Computed values

Ru-Ni compound Ru<sub>2</sub>Ni in P-3m1, #164, (0001) biaxial strain, ε = +0.8% by DFT (PBEsol) => electrical resistivity at 300 K 16 μΩ·cm
Ta-Ru compound Ta<sub>3</sub>Ru in Pm-3n, #223 by DFT (r2SCAN) => electron-phonon coupling parameter 0.394, electronic mean free path ℓ at 300 K 5.459 nm
In3AlN3P in P3m1 by SevenNet-0 (machine-learned potential) (remark: without LO-TO splitting) => top zone-centre optical mode 506 1/cm
In<sub>2</sub>P<sub>2</sub>S<sub>2</sub>Te<sub>5</sub>Se in P1, #1, uniaxial [010] strain of +1% by DFT (r2SCAN) => strain energy 0.267 meV/atom, uniaxial stress (+ tensile, − compressive) 0.259 GPa
spinel MgSc2Se4 in Fd-3m by SCAN => calculated VBM–CBM gap 1.5 eV; vs measured: optical gap 2.3 eV (a weak edge, below a stronger one near 2.8 eV, at 295 K, from a Tauc plot of absorption, on a powder)
AgSbSn in I4mm, #107 by WC => DOS within ~0.2 eV of E<sub>F</sub> 0.482 states/eV per atom
lithium indium sulfide in R-3m, #166 by DFT (PBEsol) => Hill shear modulus 36.08 GPa, Hill Young's modulus E<sub>H</sub> 88.49 GPa, second-order elastic constant C<sub>11</sub> 125.7 GPa, second-order elastic constant C<sub>12</sub> 35.93 GPa, second-order elastic constant C<sub>13</sub> 24.20 GPa
Nb2Pd in P4/nmm by DFT (PBEsol) => heat of formation -0.2 eV/atom